Simulation summary

Within SevenNet-l3i5 (machine-learned potential), Mo1 Ti1 [Cmmm] is found to have a volume of 16.1 Å³ per atom.

potassium hexachlorotungstate(IV) (K2WCl6) [Fm-3m] was studied in GGA-PBE, where its volume equals 27.7 Å³ per atom.

Within RPBE, Al1 P2 Sb1 [P-4m2] is found to have a volume of 26.0 Å³ per atom.

In3P2As [Cm] was studied in GFN1-xTB (tight binding), where its volume equals 27.1 Å³ per atom.

Hf1 N1 Ti1 [Pmn21] (uniaxial [010] strain of +3.6%) was studied in MACE-MPA-0 (machine-learned potential), where its volume equals 14.1 Å³ per atom.

C1 Pb3 [P-4m2] was studied in PET-MAD-S 1.6 (machine-learned potential), where its volume equals 27.7 Å³ per atom.

As1 In2 N1 [Cm] was studied in r²SCAN, where its volume equals 21.3 Å³ per atom.

TiO2 [P42/nmc] was studied in CHGNet 0.3.0 (machine-learned potential), where its volume equals 10.4 Å³ per atom. In experiments on TiO2 (P42/mnm), the volume is 10.39 Å³/atom (300 K, diffraction).